First-principles data

compound  symmetry  system  method  remark  result  experimental value
Cs2LiScCl6  R-3m  biaxially strained by +1.2% in the (10-10) plane  DFT-PBEsol  -  atomic volume 27.1 Å³ per atom  unstrained Cs2LiScCl6 (R-3m): volume 27.66 Å³/atom (diffraction)
Al2GaBAs4  P-42m  +2.4% biaxial strain in (001), no Poisson relaxation  DFT-PBEsol  -  conduction-band effective mass 0.21 mₑ  -
WC-type vanadium mononitride  -  -  DFT-PBEsol  doubtful  electronic DOS in a window of about ±0.2 eV centered on the Fermi energy 0.154 states/eV per atom  -
WCoSi  P3112  -  DFT (LDA)  -  atomic volume 12.4 Å³ per atom  -